DFT results

At the PBEsol level, trigonal Ga$_{3}$P$_{2}$As in P3m1 (P = 8 GPa) shows a cell volume per atom of 19.2 Å³/atom.
According to PBE, monoclinic GeSi$_{2}$N$_{4}$ in Cc (+0.5% (010) biaxial strain) has a cell volume per atom of 10.5 Å³/atom.
According to PBE+U, trigonal RbNiMo$_{2}$O$_{8}$ in P$\bar{3}$m1 has a cell volume per atom of 18.5 Å³/atom.
According to LAK, orthorhombic Ga$_{6}$AlSb$_{7}$ in Imm2 (P = 6 GPa) has a cell volume per atom of 27.8 Å³/atom.
According to PBE, monoclinic W$_{6}$C$_{5}$ in C2/m has a cell volume per atom of 11.1 Å³/atom.
At the PBE+D2 level, V2CN in P4/mmm (-1.6% biaxial strain in the (110) plane) shows a cell volume per atom of 8.5 Å³/atom.
At the PBE+D3(BJ) level, trigonal WTaSe$_{3}$Te in P3m1 shows a cell volume per atom of 21.6 Å³/atom.
According to GFN1-xTB (tight binding), Al5PAs4 in I-4 has a cell volume per atom of 21.6 Å³/atom.
At the MACE-MPA-0 (machine-learned potential) level, rhombohedral PbAl$_{2}$SnO$_{6}$ in R32 shows a cell volume per atom of 11.1 Å³/atom.
Experiment gives BaSnO3 (Pm-3m) a volume of 13.87 Å³/atom (diffraction). At the LAK level, cubic barium metastannate in Pm$\bar{3}$m shows a cell volume per atom of 14.4 Å³/atom.
In the lab, SiC (R3m) shows a volume of 10.33 Å³/atom (diffraction). At the PBE level, SiC in Pmm2 shows a cell volume per atom of 10.7 Å³/atom.
According to r²SCAN+rVV10, monoclinic ordered NiGe$_{0.5}$Si$_{0.5}$ in P2$_{1}$/m has a cell volume per atom of 12.5 Å³/atom.
At the PET-OMat-S (machine-learned potential) level, Hg4S2SeTe in P3m1 shows a cell volume per atom of 30.3 Å³/atom.
At the PET-OMat-S (machine-learned potential) level, orthorhombic ReSnS$_{2}$Te$_{2}$ in Imm2 (+0.5% (100) biaxial strain) shows a cell volume per atom of 28.9 Å³/atom.
As measured, HfPtSi (Pnma) has a volume of 15.91 Å³/atom (diffraction). According to SevenNet-l3i5 (machine-learned potential), orthorhombic HfPtSi in Pnma has a cell volume per atom of 16.3 Å³/atom.
When CdTe (F-43m) is measured, the volume is 34.01 Å³/atom (diffraction). At the LDA level, hexagonal cadmium(II) telluride (CdTe) in P6$_{4}$22 shows a cell volume per atom of 29.8 Å³/atom.
According to PBE, monoclinic tungsten(VI) sulfide (WS$_{3}$) in P2$_{1}$/c has a cell volume per atom of 28.3 Å³/atom.
At the r2SCAN level, tetragonal ordered Zr$_{0.5}$Hf$_{0.5}$O$_{2}$ in P4/mmm shows a cell volume per atom of 10.9 Å³/atom.
According to SevenNet-0 (machine-learned potential), tetragonal Sr$_{2}$ZrNbO$_{6}$ in P4/mmm has a cell volume per atom of 14.3 Å³/atom.
At the PBE level, orthorhombic HfSnO$_{4}$ in Cmmm (-0.5% (001) biaxial strain) shows a cell volume per atom of 12.6 Å³/atom.
According to PBE, trigonal HfWN$_{2}$ in P3m1 has a cell volume per atom of 13.3 Å³/atom.
According to PBE, orthorhombic ordered Zr$_{0.25}$Hf$_{0.75}$Si in Pmm2 has a cell volume per atom of 18.0 Å³/atom.
According to PBE, CdHg3S2Se2 in P3m1 (at 8 GPa) has a cell volume per atom of 25.1 Å³/atom.
According to r2SCAN, monoclinic HfZrTa$_{3}$NbC$_{6}$ in Cm has a cell volume per atom of 11.6 Å³/atom.